At the DFT-PBE level, GeZr<sub>3</sub>O<sub>8</sub> in Amm2 shows a volume per atom of 11.4 Å³ per atom. In experiments on GeZr3O8 (I-42m), the volume is 10.91 Å³/atom (diffraction). At the PET-OMAD-S (machine-learned potential) level, Si9C in Cm shows a volume per atom of 17.6 Å³ per atom. At the PET-OMAD-S (machine-learned potential) level, RuTiHfN<sub>3</sub> in P3m1 shows a volume per atom of 10.0 Å³ per atom. At the PET-MAD-S 1.6 (machine-learned potential) level, Al2NAs in Pmn21 (-1% uniaxial strain along [100]) shows a volume per atom of 15.4 Å³ per atom. At the DFT-PBEsol level, tetragonal H2 K1 Li1 S2 in P-4m2, #115 (at 12 GPa) shows a volume per atom of 13.4 Å³ per atom. According to DFT (LDA), In5BN6 in P31m has a volume per atom of 13.0 Å³ per atom. At the DFT-PBEsol level, NiPtSi in F-43m (under biaxial strain of -1.5% in the (110) plane) shows a volume per atom of 13.5 Å³ per atom. According to r²SCAN+rVV10, β-WB in Cmcm has a volume per atom of 10.3 Å³ per atom. Experiment gives WB (I41/amd) a volume of 10.27 Å³/atom (diffraction). According to DFT-PBE, Ni<sub>2</sub>Co<sub>4</sub>Fe<sub>3</sub>Si<sub>3</sub> in P-3m1 has a volume per atom of 11.2 Å³ per atom. According to DFT-r2SCAN, ordered AlP<sub>0.5</sub>As<sub>0.5</sub> in P-4m2 has a volume per atom of 21.6 Å³ per atom. At the DFT-PBE level, orthorhombic tridymite (SiO<sub>2</sub>) in C222<sub>1</sub> (uniaxial strain ε = -1.5% along [010]) shows a volume per atom of 15.4 Å³ per atom. Measurements on unstrained SiO2 (C2221) find a volume of 15.08 Å³/atom (diffraction). At the DFT (LDA) level, AlRu in P-6m2 shows a volume per atom of 13.4 Å³ per atom. When AlRu (Pm-3m) is measured, the volume is 13.39 Å³/atom (diffraction). According to SevenNet-l3i5 (machine-learned potential), ordered ZnS<sub>0.5</sub>Se<sub>0.5</sub> in R3m has a volume per atom of 21.9 Å³ per atom. According to DFT-PBEsol, AlGa<sub>3</sub>AsP<sub>2</sub>Sb in Amm2 has a volume per atom of 22.7 Å³ per atom. According to DFT-PBEsol, CsAsI4 in Cmmm has a volume per atom of 48.3 Å³ per atom. At the vdW-DF-C09 level, Pt<sub>2</sub>HfCa in Amm2 shows a volume per atom of 19.4 Å³ per atom.